Calculated properties

When YAlTa2O8 [I-4] is calculated with r2SCAN, the cell parameter a is 4.978 Å, the length of lattice vector c is 10.48 Å, the ρ is 7.745 g/cm3 and the average nearest-neighbor distance ⟨d_NN⟩ is 1.896 Å.

When Sc4Co2NiZn [R-3m] is calculated with r2SCAN, the cell parameter a is 4.476 Å, the length of lattice vector c is 21.98 Å, the ρ is 5.510 g/cm3 and the average nearest-neighbor distance ⟨d_NN⟩ is 2.695 Å.

We ran PBEsol on monoclinic Hg2SiTe4 [C2, no. 5] and found that its cell parameter a is 8.562 Å, its lattice parameter b is 12.00 Å, its length of lattice vector c is 6.052 Å, its ρ is 7.090 g/cm3 and its average nearest-neighbor distance ⟨d_NN⟩ is 2.626 Å.

Measurements on Bi2Se3 (Pnma) find a = 11.83, b = 4.09, c = 11.62 Å (diffraction, on the paper's own axes). Measurements on unstrained Bi2Se3 (R-3m) find a density of 7.51 g/cm³ (298 K). When orthorhombic Bi2Se3 [Pnma] (-0.75% biaxial strain in the (001) plane) is calculated with r2SCAN, the cell parameter a is 12.26 Å, the lattice parameter b is 4.105 Å, the length of lattice vector c is 11.69 Å, the ρ is 7.394 g/cm3, the average nearest-neighbor distance ⟨d_NN⟩ is 2.768 Å and the shortest Se nearest-neighbour distance is 2.715 Å.

We ran PBEsol on monoclinic AuSb3O6 [P2/m, no. 10] (at 15 GPa) and found that its cell parameter a is 3.669 Å, its lattice parameter b is 5.454 Å, its length of lattice vector c is 6.530 Å, its ρ is 8.636 g/cm3, its average nearest-neighbor distance ⟨d_NN⟩ is 2.069 Å and its shortest O nearest-neighbour distance is 1.979 Å.

We ran r2SCAN on tetragonal YSc2Pd3 [P4/mmm, no. 123] (at 5 GPa) and found that its cell parameter a is 3.297 Å, its length of lattice vector c is 10.10 Å, its ρ is 7.536 g/cm3, its average nearest-neighbor distance ⟨d_NN⟩ is 2.832 Å, its shortest Sc nearest-neighbour distance is 2.786 Å and its longest Sc bond length in the first coordination shell is 2.838 Å.

When rhombohedral Ta2VFe3 [R-3m, no. 166] (under biaxial strain of +1.5% in the (0001) plane) is calculated with PBEsol, the cell parameter a is 4.940 Å, the length of lattice vector c is 11.15 Å, the ρ is 12.27 g/cm3, the average nearest-neighbor distance ⟨d_NN⟩ is 2.465 Å, the shortest V nearest-neighbour distance is 2.342 Å and the longest V bond length in the first coordination shell is 2.342 Å.

We ran r²SCAN+rVV10 on rhombohedral Te7O6F30 [R-3, no. 148] and found that its cell parameter a is 8.507 Å, its length of lattice vector c is 27.10 Å, its ρ is 4.573 g/cm3 and its average nearest-neighbor distance ⟨d_NN⟩ is 1.849 Å.

When Ti2InN (P63/mmc) is measured, a = 3.07, c = 13.97 Å (hexagonal) and the density is 6.54 g/cm³ (hexagonal, X-ray density). When Ti2InN MAX phase is calculated with r2SCAN, the cell parameter a is 3.073 Å, the length of lattice vector c is 14.04 Å, the ρ is 6.495 g/cm3, the average nearest-neighbor distance ⟨d_NN⟩ is 2.318 Å, the shortest Ti nearest-neighbour distance is 2.099 Å and the longest Ti bond length in the first coordination shell is 2.099 Å.

When monoclinic NaCuMnSe2 [Cm, no. 8] is calculated with r2SCAN, the cell parameter a is 7.085 Å, the lattice parameter b is 4.093 Å, the length of lattice vector c is 7.145 Å, the ρ is 4.799 g/cm3, the average nearest-neighbor distance ⟨d_NN⟩ is 2.579 Å and the conventional-cell β is 90.05 deg.

When Ga2AlAs3 [I-4m2] (-1.2% biaxial strain in the (001) plane) is calculated with r2SCAN, the cell parameter a is 3.964 Å, the length of lattice vector c is 17.17 Å, the ρ is 4.814 g/cm3, the average nearest-neighbor distance ⟨d_NN⟩ is 2.443 Å, the shortest Al nearest-neighbour distance is 2.444 Å and the longest Al bond length in the first coordination shell is 2.444 Å.

When VIr3Ga2 [P4/mmm] (at 5 GPa) is calculated with r2SCAN, the cell parameter a is 2.837 Å, the length of lattice vector c is 10.09 Å, the ρ is 15.69 g/cm3, the average nearest-neighbor distance ⟨d_NN⟩ is 2.609 Å and the average distance from the V site to its 12 nearest neighbors is 2.710 Å.